Crystal & Space group & Case & Method & Remark & Result & expt. \\
\hline
Cs2LiTlCl6 & Fm-3m & - & GGA-PBEsol & - & calculated bandgap 1.60 eV & - \\
ScLuTe$_{2}$BrCl & Pmm2, #25 & - & TASK & - & calculated bandgap 1.38 eV & - \\
TlMgZnBO3Br2 & R3 & - & mBEEF & - & heat of formation -2.04 eV atom⁻¹ & - \\
GaInO$_{3}$ II & - & ε_[11$\bar{2}$0] = -0.75%, uniaxial & DFT-LDA & - & cell volume per atom 11.4 Å^3/atom & unstrained GaInO3 (P63/mmc): volume 11.42 Å³/atom (diffraction) \\
MgZnO2 & R-3m & - & r²SCAN & - & crystallographic density D$_{x}$ 5.315 g cm⁻³; mean NN distance 2.109 angstrom; unit-cell parameter a 3.001 angstrom; c lattice constant 14.62 angstrom; average nearest-neighbor distance at the 6-coordinate Zn site 2.137 angstrom & - \\
MnSe & I-4m2 & - & MGGAC & - & net magnetic moment μ 0.00 μB/atom & - \\
Al$_{2}$Ca$_{3}$As$_{4}$ & C2/c, #15 & - & r²SCAN & - & heat of formation -1.15 eV atom⁻¹ & - \\
ordered Ta$_{0.25}$Nb$_{0.75}$As$_{0.5}$P$_{0.5}$ & Cm, #8 & ε$_{biax}$ = -3.6% in the (001) plane, all other strains zero & r²SCAN & - & mean NN distance 2.494 angstrom; shortest bond length from Nb to its first coordination sphere 2.465 angstrom; distance from niobium to the furthest atom in its first coordination sphere 2.593 angstrom & - \\
Ga$_{2}$Co$_{2}$LaB & P4/mmm, #123 & - & AM05 & - & net magnetic moment μ 0.24 μB/atom & - \\
wurtzite GaAs & P63mc & -1.5% biaxial strain in the (11-20) plane & GFN1-xTB (tight binding) & - & elastic strain energy 3.768 meV/atom; mean biaxial stress (tension positive) -1.694 GPa & - \\
Zn$_{2}$BaSiGe & Imm2, #44 & - & GGA-PBEsol & - & compression modulus 62 GPa & - \\
VFe4Pd & F-43m & - & GGA-PBEsol & doubtful & compression modulus 203 GPa & - \\
ordered In$_{0.2}$Ga$_{0.8}$P & I$\bar{4}$m2, #119 & - & SevenNet-l3i5 (machine-learned potential) & without LO-TO splitting & highest Γ-point phonon frequency 334 cm⁻¹ & - \\
Cu$_{2}$SiS$_{3}$ & Cmc2$_{1}$, #36 & ε$_{biax}$ = +2.25% in the (010) plane, all other strains zero & GGA-PBEsol & - & lowest zone-center optical phonon frequency (negative if imaginary) 70.00 cm⁻¹ & - \\
AlScYIn & F$\bar{4}$3m, #216 & - & GGA-PBEsol & - & heat of formation -0.45 eV atom⁻¹ & - \\
Sr$_{2}$BN$_{2}$I & R$\bar{3}$m, #166 & - & BEEF-vdW & without LO-TO splitting & highest Γ-point phonon frequency 1694 cm⁻¹ & - \\
PtSrP & P6$_{3}$/mmc, #194 & - & PBEsol+SOC & - & density of states within about 0.2 eV of the Fermi energy 0.530 states/eV per atom & - \\
InV$_{4}$MgN$_{2}$ & P$\bar{6}$m2, #187 & - & GGA-PBEsol & - & compression modulus 145 GPa & - \\
Sn$_{2}$CdPbTe$_{4}$ & Pmmm, #47 & - & HSE & - & calculated bandgap 0.00 eV & - \\
AlB2-type HfB2 & P6/mmm & +3% uniaxial strain along [11-20], other dimensions held & TPSS & - & density of states within about 0.2 eV of the Fermi energy 0.098 states/eV per atom; elastic strain energy 15.90 meV/atom; applied uniaxial stress (σ > 0 for tension) 16.88 GPa & - \\
BeGeN$_{2}$ & I$\bar{4}$2d, #122 & biaxial ε$_{∥}$ = +1.6%, (001) plane & HSE06+BSE & - & refractive index at 589 nm including excitonic effects 2.341 & - \\
AgLiMgO2 & C2/m & - & GGA-PBEsol & - & lowest zone-center optical phonon frequency (negative if imaginary) 68.11 cm⁻¹ & - \\
LuLaS$_{2}$ & P4/mmm, #123 & - & HSE & - & heat of formation -2.08 eV atom⁻¹ & - \\
ZnAu$_{2}$Ba$_{2}$ & Immm, #71 & at the lattice parameters of Ba$_{2}$Rh$_{2}$Zn & WC & - & density of states within about 0.2 eV of the Fermi energy 0.533 states/eV per atom & - \\
AgCaI$_{5}$Br & P1, #1 & - & GGA-PBEsol & - & cell volume per atom 36.4 Å^3/atom & - \\
MoTiN & P4/nmm, #129 & - & HSE & without LO-TO splitting & highest Γ-point phonon frequency 634 cm⁻¹ & - \\
Sb$_{2}$Te$_{2}$Se & P2$_{1}$/m, #11 & - & DFT-LDA & - & heat of formation -0.07 eV atom⁻¹ & - \\
Hg4SSeTe2 & Amm2 & - & GGA-PBEsol & - & calculated bandgap 0.00 eV & - \\
ordered PbS$_{0.5}$Se$_{0.5}$ & I4$_{1}$/amd, #141 & at 2 GPa & DFT-LDA & doubtful: the gap is so narrow that the bands may be crossed or inverted & calculated smallest direct gap 0.072 eV & PbS0.5Se0.5 (alloy, Fm-3m) at ambient pressure: band gap 0.33 eV (300 K) \\
Cd3Hg2Se5 & I-4m2 & - & HSE12 & - & calculated bandgap 0.99 eV & - \\
MgBaSe$_{2}$ & Pmmn, #59 & - & r²SCAN & - & heat of formation -1.90 eV atom⁻¹ & - \\
Ni$_{2}$Zr$_{2}$Y & I4/mmm, #139 & at the lattice parameters of YTa$_{2}$Ni$_{2}$ & HSE & - & density of states within about 0.2 eV of the Fermi energy 0.885 states/eV per atom & - \\